Q: What does r2SCAN+rVV10 give for a single CH4 molecule on a free-standing h-BN monolayer with a pore formed by removing one six-membered ring and passivating each of the 6 edge atoms with one H (at the transition state for permeation)?
A: The maximum guest harmonic frequency in the rigid-sheet approximation is 3212 1/cm, the 2nd highest harmonic vibrational frequency of the guest (sheet fixed) is 3180 1/cm, the 3rd highest harmonic wavenumber of the guest with the sheet frozen is 3175 1/cm, the ω_harm of the guest (frozen membrane, 4th highest mode) is 3056 1/cm, the ω_harm of the guest (frozen membrane, 5th highest mode) is 1560 1/cm and the ω_harm of the guest (frozen membrane, 6th highest mode) is 1551 1/cm.

Q: What does HSE06 on r2SCAN+rVV10 geometries give for a free-standing Hf0.5Zr0.5O2 slab (parent phase: monoclinic P21/c, orientation: (001), cation layers: 6) (Hf/Zr alternating plane by plane, 1×2 in-plane cell, unpassivated) (remark: not checked against measurements; the k-mesh can miss a band edge)?
A: The ionisation energy (mean of both faces) is 8.68 eV, the average electron affinity (EA) of the top and bottom surfaces is 3.16 eV and the theoretical band gap (counting any surface states) is 5.52 eV.

Q: What does r2SCAN+rVV10 give for one Cr atom on a free-standing octahedral (1T) PtS2 monolayer missing one S atom from its upper face (initial adsorption site, atom arriving from below) (remark: this method missed its lab check)?
A: The out-of-plane position relative to the sheet center plane is -2.31 Å.

When O11Ti6 (P-1) is measured, the volume is 10.57 Å³/atom (diffraction).
Q: What does rev-vdW-DF2 give for Magnéli phase O11Ti6 (remark: has imaginary modes; open d shells are described poorly without a U)?
A: The cell volume per atom is 10.6 Å^3/atom.

Q: What does ωB97M-V/SMD//B3LYP-D4 give for the fourth transition state in the aqueous cleavage of the Si-N bond of Si(NH2)(OH)2-NHSiH3 (a cluster model of silicon nitride) by HF (3 further explicit waters, etchant at 1 mol/L, associative path; at this point: Si-N breaks)?
A: The WBI of the Si–N bond to the leaving group is 0.20, the net atomic charge of the silicon centre from intrinsic atomic orbitals is 1.88 e and the partial charge on the leaving nitrogen from intrinsic atomic orbital analysis is -0.97 e.

Task: estimate the DFT-r2SCAN result for P on Si's site next to interstitial O in β-Si3N4 [P63/m] (charge -1, Cs symmetry).
Answer: O–P bond length at the defect 1.489 Å and net integrated spin magnetization 0 Bohr magnetons

Task: estimate the transition-state theory on r2SCAN+rVV10 result for the reaction HfCl4 → HfCl3* + Cl* at a full inhibitor layer of acetic acid (bound by AcOH → C2H3O* + O* + ½ H2; 3.9 per nm²) on bare Mo(110) (1.54 nm² cell, gas at 10 Pa) (remark: not checked against measurements; an upper limit; with estimated vibrations).
Answer: log₁₀ of the net reaction rate per surface site (s⁻¹) at 150 °C, side reactions ignored 4.2, log₁₀ of the net reaction rate per surface site (s⁻¹) at 250 °C, side reactions ignored 4.1 and log₁₀ of the net reaction rate per surface site (s⁻¹) at 350 °C, side reactions ignored 4.1

Task: estimate the B2GP-PLYP-D3(BJ)//ωB97X-D3(BJ) result for the gas-phase ion-pair dissociation e⁻ + SiH2(OH)2 → SiH(OH)2⁺ + H⁻ + e⁻ (remark: not checked against measurements).
Answer: Eth (thermochemical, 0 K) 10.23 eV

Task: estimate the r2SCAN+rVV10//rev-vdW-DF2 result for the reaction NH2NH* → NH2* + NH* on Ru(0001) (remark: the same calculation in rev-vdW-DF2 missed its lab check).
Answer: Ea from the adsorbed reactant 0.68 eV

Task: estimate the DFT-HSE06 result for an O vacancy near the interface of Hf0.5Zr0.5O2/SiO2 on Si(001) (0.8 Å into the amorphous SiO2 from interface 3, the second interface of SiO2 with Hf0.5Zr0.5O2, at a site bonded to 1 Hf + 1 Si + 1 Zr) (remark: one site in one model).
Answer: net spin moment of the cell at charge +2 0.00 Bohr magnetons and shortest interatomic distance across the vacant site, Hf-Zr, for charge state q = +2 3.54 Å

Task: estimate the ωB97M-V//ωB97X-D3(BJ) result for the gas-phase dissociation SiEt3⁺ → SiEt2 + C2H5⁺ (remark: not checked against measurements).
Answer: ΔE_diss(0 K) 4.54 eV

Task: estimate the transition-state theory on HSE06-D3(BJ)//r2SCAN+rVV10 result for the reaction O-H* + MoO2Cl2 → O-MoO2Cl* + HCl at a full inhibitor layer of 3-hexyne (bound by hexyne + H* → C6H11*; 2.7 per nm²), less one molecule per cell, on amorphous MoO3 with 4.1 OH per nm² (a model of molybdenum's native oxide) (1.46 nm² cell, gas at 10 Pa) (remark: not checked against measurements; from a constrained structure, not a true saddle; one patch of a glass that a learned potential made; the products lie above the transition state; with estimated vibrations).
Answer: log₁₀ of the net reaction rate per surface site (s⁻¹) at 250 °C, side reactions ignored -3.5, log₁₀ of the net reaction rate per surface site (s⁻¹) at 400 °C, side reactions ignored -2.7 and log₁₀ of the net reaction rate per surface site (s⁻¹) at 550 °C, side reactions ignored -2.3